Computed values

B1 SbAl was studied in DFT-LDA, where its volume equals 22.6 Å³ per atom. As measured, SbAl (F-43m) has a volume of 28.86 Å³/atom (diffraction).

rhombohedral CdZn4S3Te2 [R3m] was studied in DFT (PBEsol), where its volume equals 23.7 Å³ per atom.

tetragonal CrAu8 [I4/mmm] was studied in r2SCAN meta-GGA, where its volume equals 17.3 Å³ per atom.

orthorhombic LiCd2InSe2S2 [Fmm2] was studied in PET-OMat-S+D3(BJ) (machine-learned potential), where its volume equals 25.3 Å³ per atom.

monoclinic CaIn2Sb [C2/m] was studied in r2SCAN meta-GGA, where its volume equals 27.0 Å³ per atom.

Within r2SCAN meta-GGA, tetragonal Au2CdSiS4 [I-42m] is found to have a volume of 21.9 Å³ per atom.

Within r2SCAN meta-GGA, Mo3Al2Si4 [C2] is found to have a volume of 13.9 Å³ per atom.

Within r2SCAN meta-GGA, orthorhombic Mo3Ru [Immm] is found to have a volume of 15.2 Å³ per atom.

Within DFT-LDA, tetragonal CdMgZn2Te4 [I-4] is found to have a volume of 30.2 Å³ per atom.

cubic Pd7Cd [Fm-3m] was studied in GFN1-xTB (tight binding), where its volume equals 15.9 Å³ per atom.

rhombohedral SiP [R3m] was studied in rev-vdW-DF2, where its volume equals 20.3 Å³ per atom. In the lab, SiP (Cmc21) shows a volume of 20.64 Å³/atom (293 K, diffraction).

Within HSE06 hybrid DFT, MgLu2O4 [Imma] is found to have a volume of 13.3 Å³ per atom.

trigonal ordered Cs0.5Li2.5Bi [P3m1] was studied in PET-MAD-S 1.6 (machine-learned potential), where its volume equals 28.6 Å³ per atom.

hexagonal Ba3B2Sn3O12 [P-62m] was studied in SevenNet-0 (machine-learned potential), where its volume equals 14.4 Å³ per atom.

monoclinic K2YBiSe3S [Pm] was studied in r2SCAN meta-GGA, where its volume equals 29.0 Å³ per atom.

Within Stillinger-Weber (force field), tetragonal ordered Cd0.25Hg0.75Se [I-42m] is found to have a volume of 28.0 Å³ per atom.